Computed values

Q: What does non-SCC DFTB (tight binding) give for quartz (SiO₂) (P3₂21, #154) (uniaxial [1-100] strain of +2%)?
A: The volume is 12.5 Å³ per atom.
In the lab, unstrained SiO2 (P3221) shows a volume of 12.55 Å³/atom (diffraction).

Q: What does PBEsol give for GeSi₂N₄ (Pm, #6) (at 6 GPa)?
A: The electron effective mass is 0.43 m0.

Q: What does r²SCAN give for Ga₂Al₂N₂AsP (P2, #3) (remark: doubtful)?
A: The DOS within ~0.2 eV of EF is 0.057 states/eV per atom.

Q: What does LDA give for HfReS₂Se₂ (P3m1, #156) (lattice parameters set to MoReS₂Se₂ values)?
A: The DOS within ~0.2 eV of EF is 0.834 states/eV per atom.

Q: What does PBEsol give for ThNi₂ (Fd-3m, #227) (lattice parameters set to ThIr₂ values)?
A: The average nearest-neighbor distance is 2.848 Å and the average distance from the Ni site to its 6 nearest neighbors is 2.693 Å.

Task: estimate the SevenNet-l3i5 (machine-learned potential) result for β-PbO₂ (uniaxial [001] strain of -2%) (remark: without LO-TO splitting).
Answer: highest-frequency Γ mode without LO–TO splitting 561 cm-1
Measurements on unstrained PbO2 (P42/mnm) find a highest zone-centre phonon of 653 cm⁻¹ (Raman).

Q: What does PBE+D2 give for ZnO (P6₃/mmc, #194) (remark: doubtful: it includes the strain energy of another functional's geometry)?
A: The energy relative to wurtzite is 290.8 meV per atom.

Q: What does r²SCAN give for MgPbAl4O8 (F-43m)?
A: The volume is 10.7 Å³ per atom.

Q: What does PBEsol give for KSrNbTaO₆ (F-43m, #216)?
A: The formation energy from the elements is -2.87 eV atom⁻¹.

Q: What does MACE-MPA-0 (machine-learned potential) give for TlPbBr₃ (Pm-3m, #221)?
A: The GH is 5.97 GPa, the VRH-averaged elastic modulus E is 16.36 GPa, the c11 is 48.28 GPa, the c12 is 7.44 GPa, the c44 is 1.73 GPa and the Poisson's ratio from the Hill-averaged bulk and shear moduli is 0.370.

Q: What does PBEsol give for gamma-Co₂SiO₄ (biaxially strained by +2.4% in the (110) plane)?
A: The volume is 9.6 Å³ per atom.
Measurements on unstrained Co2SiO4 (Pnma) find a volume of 10.57 Å³/atom (diffraction).

Task: estimate the PBEsol result for chalcopyrite ZnSiAs₂.
Answer: reciprocal of the direction-averaged inverse hole effective mass 0.152 m0

Q: What does Tersoff (force field) give for Ge₇Si (P3m1, #156) (remark: without LO-TO splitting)?
A: The highest-frequency Γ mode without LO–TO splitting is 424 cm-1.

Q: What does LDA give for In₄AsSb₃ (P-4m2, #115)?
A: The formation energy from the elements is -0.12 eV atom⁻¹.

Task: estimate the r²SCAN result for BaAl₂TiO₆ (P4/mmm, #123) (lattice parameters set to BaAl₂HfO₆ values).
Answer: average nearest-neighbor distance 1.987 Å and average distance from the Ti site to its 12 nearest neighbors 2.502 Å

Q: What does PBEsol give for FeNbO₄ (Cmmm, #65)?
A: The magnetization M is 0.00 μB per atom.

Task: estimate the LDA result for MgAg (R-3m, #166) (biaxially strained by -4.5% in the (0001) plane).
Answer: (0001) out-of-plane strain 2.977 %

Task: estimate the PW91 result for LaHfNO2 (Imma) (remark: doubtful: it includes the strain energy of another functional's geometry).
Answer: relative total energy (Pmma phase taken as zero) -65.34 meV per atom

Task: estimate the PBEsol result for Cd₂SSe (R3m, #160) (biaxially strained by -3% in the (0001) plane) (remark: without LO-TO splitting).
Answer: highest-frequency Γ mode without LO–TO splitting 276 cm-1

Task: estimate the r²SCAN result for Ga₂AlAs₂Sb (Imm2, #44).
Answer: volume 24.8 Å³ per atom

Task: estimate the PET-OMat-S (machine-learned potential) result for Rb₄Au₇Sn₂ (R-3m, #166) (uniaxial [0001] strain of +1.5%).
Answer: ΔE vs. the undeformed cell 0.989 meV per atom and σ (uniaxial, tension positive) 0.656 GPa

Task: estimate the PBE result for TiSi₂O₆ (C222, #21) (remark: doubtful).
Answer: electron effective mass 3.42 m0

Task: estimate the PBE+D3(BJ) result for NbMo₃S₈ (Imm2, #44) (biaxially strained by +1% in the (001) plane).
Answer: ΔE vs. the undeformed cell 1.265 meV per atom and mean in-plane stress σ∥ (positive = tensile) 1.376 GPa

Task: estimate the LDA result for Al4P3As (I-42m) (+1% biaxial strain in the (001) plane, other dimensions held) (remark: doubtful).
Answer: electron effective mass 0.31 m0